Computed values

Re3SnGe2 (space group P6/mmm, no. 191), in the Mn3SnGe2 lattice by HSE06 -> calculated band gap 0.0 eV
ZrNbCO (space group P4/mmm, no. 123) by PBEsol -> elastic constant C13 82.42 GPa, elastic constant C33 581.6 GPa, elastic constant C44 79.25 GPa, Drude plasma energy (mean over directions) 7.288 eV, Drude plasma energy (in the basal plane) 8.155 eV, Drude plasma energy (along c) 5.136 eV
tetragonal strontium molybdate by G0W0+BSE -> binding energy of the lowest direct exciton 1.749 eV, energy of the lowest bright exciton 4.597 eV, refractive index at 589 nm with excitons 1.959; vs experiment: refractive index 1.91 (at 589 nm)
NaLaIn2Cl6 (space group R3, no. 146) by evGW@r2SCAN -> calculated smallest direct gap 7.553 eV
platinum(II) sulfide (PtS) (space group P42/m, no. 84), -1.5% biaxial strain parallel to (001) by SevenNet-l3i5 (machine-learned potential) -> volume 17 Å³/atom; vs experiment: unstrained PtS (P42/mmc): volume 18.36 Å³/atom (diffraction)
CdHgZnSe3 (space group Cm, no. 8) by PET-OMAD-S (machine-learned potential) -> bulk modulus 53 GPa
Mg2Zn2S3Te (space group R3m, no. 160), +1.5% biaxial strain parallel to (0001) by BLYP -> energy relative to the unstrained cell 3.408 meV/atom, mean in-plane stress, positive in tension 1.393 GPa
RuCoPbO6 (space group P312, no. 149), at 8 GPa by PBEsol -> net moment 0.1 μB/atom
ZnSnCl6 (space group R-3, no. 148) by r2SCAN (remark: doubtful) -> hole mass (harmonic mean over directions) 1.119 m_e
CdHg5Se2Te4 (space group Cm, no. 8), at 1 GPa by MACE-MPA-0 (machine-learned potential) -> lowest optical phonon at the zone centre (negative if imaginary) 22.69 cm⁻¹
Ti2WPd (space group Immm, no. 71) by HSE06 -> calculated band gap 0.0 eV
Ag2HgSiS2Se2 (space group Fmm2, no. 42) by HSE06 -> calculated band gap 1.1 eV
Cd2MgHg2ZnS6 (space group Cm, no. 8), -3% biaxial strain parallel to (001) by PET-OMAD-S (machine-learned potential) -> energy relative to the unstrained cell 10.11 meV/atom, mean in-plane stress, positive in tension -2.318 GPa
CaMgPH (space group R-3m, no. 166), +1% biaxial strain parallel to (11-20) by PBEsol (remark: without LO-TO splitting) -> top optical phonon 1117 cm-1
BaMgAl (space group I4/mmm, no. 139) by r2SCAN -> volume 32 Å³/atom
HfNbTi2N2 (space group Pm, no. 6) by r2SCAN -> density of states within about 0.2 eV of the Fermi level 0.434 states/eV per atom, Drude plasma energy (mean over directions) 3.221 eV, resistivity times mean free path, ρλ (mean over directions) 17.24 10⁻¹⁶ Ω m²
TiClI3 (space group P63mc, no. 186), at 6 GPa by r2SCANh -> calculated band gap 2.0 eV
CaSiP2O8 (space group C2/m, no. 12) by HSE06 -> energy of formation -2.7 eV/atom
GaBNP (space group P3m1, no. 156), at 8 GPa by HSE06 -> calculated band gap 1.6 eV
Co2MnIn (space group Fm-3m, no. 225) by HSE06 -> density of states within about 0.2 eV of the Fermi level 0.244 states/eV per atom, spin polarisation near the Fermi level -1.26 %, largest spin moment on one atom 4.176 μB
Ti3PbB (space group Pm-3m, no. 221) by LDA -> volume 15 Å³/atom
Sc2AlO (space group P63/mmc, no. 194) by HSE06 -> volume 16 Å³/atom
La3MnSb (space group P4mm, no. 99) by PBEsol+DMFT -> calculated band gap 0.0 eV
W3Ir5 (space group Amm2, no. 38), in the V3Ir5 lattice by PBEsol -> calculated band gap 0.0 eV
C15 NbCr2 (space group Fd-3m, no. 227) by AM05 -> density of states within about 0.2 eV of the Fermi level 1.179 states/eV per atom
AlGa3P4 (space group P3m1), +5.4% shear strain between [0001] and [1-100] by GLLB-SC -> calculated band gap 2.1 eV
NbGe (space group P63/mmc) by PBEsol -> resistivity times mean free path, ρλ (in the basal plane) 8.895 10⁻¹⁶ Ω m², resistivity times mean free path, ρλ (along c) 6.008 10⁻¹⁶ Ω m²
GaAlO3 (space group R32, no. 155) by MS1 -> volume 9 Å³/atom
GaAl4P4As (space group R3m, no. 160) by PET-OMat-S (machine-learned potential) -> energy of formation -0.6 eV/atom
Sc3AsS2 (space group P-3m1, no. 164) by rev-vdW-DF2 -> energy of formation -1.9 eV/atom
Mg2CuSn (space group F-43m, no. 216), in the Li2CuSn lattice by LDA (remark: doubtful) -> density of states within about 0.2 eV of the Fermi level 0.365 states/eV per atom, mean Fermi velocity 9.604 10⁵ m/s
Ba2CuTeO6 (space group I4/mmm, no. 139) by PBEsol (remark: doubtful: two programs disagree under PBEsol) -> spin polarisation near the Fermi level -27.14 %